{"compound": "Ba2Ag2IBr5", "space_group": "Cm", "method": "r²SCAN", "volume per atom [Å³ per atom]": 35.5}
{"compound": "SrAsH", "space_group": "P21/m", "method": "PBEsol+D3", "volume per atom [Å³ per atom]": 21.0}
{"compound": "TiAg", "space_group": "P-6m2", "system": "3 + 3 superlattice", "method": "PET-OMat-S (machine-learned potential)", "volume per atom [Å³ per atom]": 17.6, "experimental value": "TiAg (P4/mmm): volume 17.17 Å³/atom (diffraction)"}
{"compound": "KAuBr2", "space_group": "P63/mmc", "method": "AM05", "volume per atom [Å³ per atom]": 46.8}
{"compound": "ordered Zr0.5Ti0.5MoSi", "space_group": "P4mm", "method": "HSE", "volume per atom [Å³ per atom]": 16.1}
{"compound": "GdCuOSe", "space_group": "P4/nmm", "method": "r²SCAN", "volume per atom [Å³ per atom]": 16.7}
{"compound": "ordered Sn0.5Ge0.5O2", "space_group": "P-421m", "method": "HISS", "volume per atom [Å³ per atom]": 10.4}
{"compound": "ordered K0.5Rb0.5AgO2", "space_group": "Amm2", "system": "under 5 GPa", "method": "GGA-PBEsol", "volume per atom [Å³ per atom]": 16.3}
{"compound": "ordered Cd0.25Zn0.75Se", "space_group": "P-4m2", "system": "-1.5% (110) biaxial strain", "method": "HSE", "volume per atom [Å³ per atom]": 24.2}
{"compound": "PdCu4Sb", "space_group": "F-43m", "system": "at 8 GPa", "method": "r²SCAN", "volume per atom [Å³ per atom]": 13.1}
{"compound": "rutile GeO2", "space_group": "P42/mnm", "method": "GGA-PBEsol", "volume per atom [Å³ per atom]": 9.4, "experimental value": "volume 9.21 Å³/atom (diffraction)"}
{"compound": "SrLa2Se4", "space_group": "Fd-3m", "method": "GGA-PBEsol", "volume per atom [Å³ per atom]": 34.9}
{"compound": "Cu2SiO4", "space_group": "I-42d", "system": "-0.8% (001) biaxial strain", "method": "r²SCAN", "volume per atom [Å³ per atom]": 11.2}
{"compound": "Ti3VCr2N6", "space_group": "C2/m", "method": "HSE", "volume per atom [Å³ per atom]": 9.2}
{"compound": "fluorite-type SnO2", "space_group": "Fm-3m", "method": "LAK", "volume per atom [Å³ per atom]": 11.0, "experimental value": "SnO2 (P42/mnm): volume 11.91 Å³/atom (diffraction)"}
{"compound": "15R-ZnS", "space_group": "R3m", "system": "+3% biaxial strain in the (0001) plane", "method": "LDA", "volume per atom [Å³ per atom]": 19.5, "experimental value": "unstrained ZnS (15-layer polytype, R3m): volume 19.85 Å³/atom (diffraction)"}
{"compound": "Ni3RhSi8", "space_group": "Pm-3m", "method": "GGA-PBEsol", "volume per atom [Å³ per atom]": 13.4}
{"compound": "YCuGa5", "space_group": "P4/mmm", "method": "GGA-PBEsol", "volume per atom [Å³ per atom]": 17.5}
{"compound": "CuPt3", "space_group": "P4/mmm", "method": "r2SCAN+SOC", "volume per atom [Å³ per atom]": 14.4}
{"compound": "Pt2CuAl", "space_group": "Cmmm", "method": "HSE", "volume per atom [Å³ per atom]": 13.8}
{"compound": "MgZn2AsClI2", "space_group": "Pm", "method": "BEEF-vdW", "volume per atom [Å³ per atom]": 32.9}
{"compound": "delafossite PdCoO2", "method": "r2SCAN+SOC", "volume per atom [Å³ per atom]": 10.2}
{"compound": "cubic BaSnO3", "space_group": "Pm-3m", "method": "r²SCAN", "volume per atom [Å³ per atom]": 14.1, "experimental value": "volume 13.87 Å³/atom (diffraction)"}
{"compound": "CsCl-type RuAl", "system": "ε_[111] = -3%, uniaxial", "method": "r²SCAN", "volume per atom [Å³ per atom]": 13.1, "experimental value": "unstrained RuAl (Pm-3m): volume 13.39 Å³/atom (diffraction)"}
{"compound": "AgCdICl2", "space_group": "Cm", "method": "GGA-PBEsol", "volume per atom [Å³ per atom]": 28.7}
{"compound": "scheelite SrWO4", "method": "r²SCAN", "volume per atom [Å³ per atom]": 14.8}
{"compound": "W2TiMoS8", "space_group": "Pmm2", "method": "rVV10", "volume per atom [Å³ per atom]": 18.8}
{"compound": "MgSc2Zr", "space_group": "P4/mmm", "method": "GGA-PBEsol", "volume per atom [Å³ per atom]": 22.8}
{"compound": "monoclinic Cu2GeS3", "system": "ε_[001] = +0.8%, uniaxial", "method": "PET-MAD-S 1.6 (machine-learned potential)", "volume per atom [Å³ per atom]": 18.3}
{"compound": "ordered Mg0.2Cd0.8Te", "space_group": "I-4m2", "method": "MS2", "volume per atom [Å³ per atom]": 34.3}
{"compound": "ordered TaTe0.25Se1.75", "space_group": "P3m1", "method": "r2SCAN+D3(BJ)", "volume per atom [Å³ per atom]": 22.8}
{"compound": "Y2NS", "space_group": "R3m", "method": "BEEF-vdW", "volume per atom [Å³ per atom]": 18.1}